crystal & symmetry & case & method & volume [Å³/atom] & lab value \\
\hline
Ti6PtAu & Pm-3 & - & PET-MAD-S 1.6 (machine-learned potential) & 16.2 & - \\
TaIr$_{5}$ & Cmmm & - & DFT-HSE06 & 14.5 & - \\
SrZnInCd$_{2}$ & C2 & - & OFR2 & 24.3 & - \\
TaTi3CN & Cm & - & PET-OMat-S (machine-learned potential) & 13.1 & - \\
Hg3ZnTe4 & Amm2 & at 1 GPa & DFT-r2SCAN & 32.9 & - \\
HgBiOSe & C2 & - & DFT (LDA) & 20.9 & - \\
Ba2LiAuAs2 & P-6m2 & - & DFT-r2SCAN & 27.4 & - \\
CTi$_{2}$ & P$\bar{3}$m1 & - & DFT-r2SCAN & 13.3 & - \\
Mn$_{2}$CoZn & P4mm & at 5 GPa & DFT-r2SCAN & 12.6 & - \\
ceria (CeO$_{2}$) & - & - & LAK & 13.8 & volume 13.19 Å³/atom (295 K, diffraction) \\
YCuTe$_{2}$O$_{8}$ & P$\bar{1}$ & - & SOGGA & 12.1 & - \\
Ge$_{3}$Si$_{2}$ & I4$_{1}$/amd & - & GFN1-xTB (tight binding) & 23.3 & - \\
NaScSe2 & P-3m1 & - & mBEEF & 23.3 & - \\
CrC & Fm$\bar{3}$m & +1.6% (110) biaxial strain & DFT-r2SCAN & 9.0 & - \\
theta-Al$_{2}$O$_{3}$ & C2/m & - & PET-OMAD-S (machine-learned potential) & 9.4 & volume 9.37 Å³/atom (diffraction) \\
MoNi$_{4}$ & I4/m & +3% (001) biaxial strain & DFT-r2SCAN & 11.6 & unstrained MoNi4 (I4/m): volume 11.66 Å³/atom (diffraction) \\